Simulation summary

Crystal	Symmetry	Case	Method	Remark	Result	measured
Cd₄SeTe₃	Pm, #6	-	bond-order (force field)	-	volume per atom 32 Å³ per atom	-
BaO	P4/nmm, #129	-	rev-vdW-DF2	-	volume per atom 21 Å³ per atom	-
Mo₃TaCo₁₂	R3̄m, #166	-	EAM (force field)	-	second-order elastic constant C11 273.1 GPa; second-order elastic constant C12 128.1 GPa; second-order elastic constant C13 91.89 GPa; second-order elastic constant C33 300.4 GPa; second-order elastic constant C44 32.44 GPa	-
Ta₂NS	Amm2, #38	-2.4% uniaxial deformation along [010]	DFT-PBEsol	-	longest N–X distance (X = first-shell neighbor) 2.305 Å; mean ε_trans 0.710 %	-
Ba3Zr2SnO9	Cmmm	-	DFT-r2SCAN	doubtful	hole eff. mass (directional harmonic avg.) 1.238 mₑ	-
ilmenite-type LiNbO₃	-	under biaxial strain of -2.25% in the (0001) plane, other dimensions fixed	DFT-PBEsol	-	energy relative to the unstrained structure 12.78 meV/atom; average in-plane stress (σxx + σyy)/2 (tensile > 0) -8.004 GPa	-
CdSn₃O₄	P4/mmm, #123	-	DFT-PBE	-	formation enthalpy -0.9 eV per atom	-
Ti₃CN₂	P3̄m1, #164	-	DFT-PBEsol	-	DOS near EF (about ±0.2 eV) 0.375 states/eV per atom	-
WTe₂	-	nanosheet, strained -0.5% along both in-plane axes	DFT-PBEsol	-	lowest zone-centre optic mode frequency (negative when imaginary) 122.3 cm^-1	-
GaAs	-	-	GFN1-xTB (tight binding)	-	GH 29.82 GPa; VRH Young's modulus 75.92 GPa; second-order elastic constant C11 83.79 GPa; second-order elastic constant C12 41.65 GPa; second-order elastic constant C44 37.64 GPa; Poisson's ratio (Hill) 0.273	shear modulus 46.6 GPa, Young's modulus 119 GPa (single crystal), C11 119 GPa (300 K), C12 53.72 GPa (β-ZnS type, single crystal, 298 K), C44 59.4 GPa (zinc blende, 300 K), Poisson's ratio 0.24
zinc-blende CdS	F-43m	at 8 GPa	PBE0	-	theoretical E_gap 2.9 eV	CdS (zincblende, F-43m) at ambient pressure: band gap 2.53 eV (0 K, direct)
ZrNbO₄	P4̄m2, #115	-1.5% (001) biaxial strain	DFT-PBEsol	-	energy relative to the unstrained structure 9.486 meV/atom; average in-plane stress (σxx + σyy)/2 (tensile > 0) -9.209 GPa	-
TaW₃Ag	Cm, #8	+2% uniaxial deformation along [001]	DFT-PBE	-	theoretical E_gap 0.0 eV	-
GeInSbTe₄	-	nanosheet	DFT-HSE06	-	theoretical direct band gap 1.156 eV	-
MgCdS₂	P4/mmm, #123	-	DFT-r2SCAN	doubtful: it includes the strain energy of another functional's geometry	formation enthalpy -1.2 eV per atom	-
GeSi₂C₃	P6₃mc, #186	-	PET-OMat-S (machine-learned potential)	-	second-order elastic constant C44 143.3 GPa; Poisson's ratio (Hill) 0.167; Vickers hardness (empirical model) 25.13 GPa; polycrystalline P-wave velocity 10.04 km/s; polycrystalline transverse sound velocity 6.346 km/s; elastic-constant Debye temperature TD 933.6 K	-
AgBi₂S₃Br	P2₁/m, #11	-	SevenNet-0 (machine-learned potential)	-	volume per atom 25 Å³ per atom	-
TiTa₂NbCo₈	R3m, #160	-	MACE-MPA-0 (machine-learned potential)	-	lowest zone-centre optic mode frequency (negative when imaginary) 71.99 cm^-1	-
Ga₃AlP₃Sb	Pmm2, #25	-	PET-OMAD-S (machine-learned potential)	without LO-TO splitting	top zone-centre optical mode 411 cm^-1	-
Sc₂Os₂O₇	Fd3̄m, #227	-	SevenNet-0 (machine-learned potential)	-	bulk modulus B 207 GPa	-
Ni3Sb2PBr	C2	-	DFT (LDA)	-	DOS near EF (about ±0.4 eV) 0.530 states/eV per atom	-
6H-SiC	-	P = 12 GPa, initial structure P63mc, form 2	DFT-PBEsol	-	volume per atom 10 Å³ per atom	SiC (6-layer polytype, P63mc) at ambient pressure: volume 10.36 Å³/atom (diffraction)
Sc₃LaC	Pm3̄m, #221	-	MACE-MPA-0 (machine-learned potential)	without LO-TO splitting	top zone-centre optical mode 210 cm^-1	-
stishovite (SiO₂)	P4₂/mnm, #136	-	AM05	-	volume per atom 8 Å³ per atom	volume 7.77 Å³/atom (diffraction)